First-principles data

BEEF-vdW, with its ensemble's spread predicts that Os2Si3 (Pbcn) has a ΔH_f of -0.41 eV/atom. In experiments on it, the formation enthalpy is -49.5 kcal/mol, or -0.429 eV/atom (298 K). rev-vdW-DF2 gives lithium azide (C2/m) a ΔH_f of -0.21 eV/atom. As measured, LiN3 (C2/m) has a formation enthalpy of 2.6 kcal/mol (298 K). B3LYP predicts that NaV2O5 (Pmmn) has a cell volume per atom of 12.9 Å³/atom. In experiments on it, the volume is 12.25 Å³/atom (295 K, diffraction). r2SCAN-L predicts that monoclinic nickel diphosphide (C2/c) has a cell volume per atom of 14.9 Å³/atom. Measurements on NiP2 (C2/c) find a volume of 14.59 Å³/atom (diffraction). revTPSS predicts that epsilon-iron monosilicide (P213) (remark: without LO-TO splitting) has a top zone-centre optical mode of 490 1/cm. When it is measured, the highest zone-centre phonon is 454 cm⁻¹ (cubic B20, single crystal, 4 K, far-infrared reflectivity). DFT (LDA) gives corundum-type Ti2O3 (R-3c) a net spin moment of 0.00 μB/atom. optB88-vdW gives L12 Zr3Al a m_spin(Zr) of 0.00 μB. r2SCAN0 predicts that rock-salt NaBr (Fm-3m) (remark: without LO-TO splitting) has a top zone-centre optical mode of 138 1/cm. As measured, NaBr (Fm-3m) has a highest zone-centre phonon of 135 cm⁻¹ (film, far-infrared transmission). vdW-DF3-opt2 gives FeB-type YNi a ΔH_f of -0.49 eV/atom. vdW-DF-cx gives SrMg3SiN4 (I41/a) a cell volume per atom of 12.6 Å³/atom. In experiments on SrMg3SiN4 (I41/a), the volume is 12.40 Å³/atom (293 K, diffraction). HSE06 with spin-orbit coupling predicts that disodium hexatitanate (C2/m) (on the r2SCAN structure) has a theoretical minimum direct band gap of 4.65 eV. Experimentally, it has a band gap of 3.5 eV (powder). r2SCAN+rVV10 gives 211 MAX phase Ti2AlC a speed of sound for longitudinal waves of 8.83 km s⁻¹, a transverse speed of sound of 5.55 km s⁻¹ and a T_D of 759 K. In the lab, it shows a longitudinal speed of sound of 8.53 km/s (by ultrasonic pulse echo, on a polycrystal), a transverse speed of sound of 5400 m/s (211 MAX phase) and a Debye temperature of 619 K (polycrystal, calorimetric, low-temperature heat capacity). BEEF-vdW gives Sm2Ti2O5S2 (I4/mmm) a unit cell dimension a of 3.839 Å and a cell length c of 23.416 Å. Experiment gives it a = 3.819, c = 22.964 Å (diffraction). BLYP gives orthorhombic cesium lead tribromide (Pnma) a cell volume per atom of 44.8 Å³/atom. In the lab, it shows a volume of 39.83 Å³/atom (diffraction). r2SCAN+D4 predicts that geikielite (magnesium metatitanate) (R-3) has a bulk modulus B of 181 GPa. As measured, it has a bulk modulus of 161 GPa (single crystal, high-pressure single-crystal X-ray diffraction). DFT-PBEsol gives double perovskite caesium sodium bismuth chloride a cell volume per atom of 31.6 Å³/atom. When it is measured, the volume is 31.87 Å³/atom (298 K, diffraction). DFT-PBEsol predicts that lithium strontium aluminum fluoride (P-31c) has an isotropic shear modulus of 30.9 GPa, an E_iso of 79.5 GPa, an isotropic Poisson's ratio of 0.289, an elastic stiffness constant C11 of 101 GPa, an elastic stiffness constant C12 of 38.4 GPa and an elastic stiffness constant C13 of 46.5 GPa. Experiment gives it a Young's modulus of 109 GPa (trigonal, 300 K). HSEsol gives B1 rubidium bromide a static relative permittivity of 5.0. Measurements on it find a static permittivity of 4.9 (infrared reflectivity oscillator fit). revTPSS gives monoclinic lanthanum orthovanadate a unit cell dimension a of 6.706 Å, a lattice parameter b of 7.292 Å, a cell length c of 8.393 Å and a ∠(a, c) of 125.56 degrees. Measurements on it find b = 7.276, c = 6.724 Å (monoclinic monazite, 300 K, P21/n setting, powder XRD, on the paper's own axes). HSE06+D3 gives scandium trifluoride (Pm-3m) (remark: of the electrons alone, at long wavelengths) a n of 1.42 and a birefringence δ of 0.000. When it is measured, the refractive index is 1.4 (single crystal, refractometry at 589 nm). DD-RSH-CAM predicts that Ba3Dy2P4S16 (Pbcn) (on the r2SCAN structure) (remark: 4f levels left out) has a theoretical minimum direct band gap of 4.14 eV. DFT-HSE06 gives Ni2B (I4/mcm) a cell volume per atom of 8.5 Å³/atom. As measured, it has a volume of 8.82 Å³/atom (diffraction). vdW-DF3-opt2 gives SmCrO3 (Pnma) a speed of sound for longitudinal waves of 6.55 km s⁻¹, a transverse speed of sound of 3.53 km s⁻¹ and a T_D of 522 K. optB88-vdW gives C15 ScNi2 a net spin moment of 0.00 μB/atom.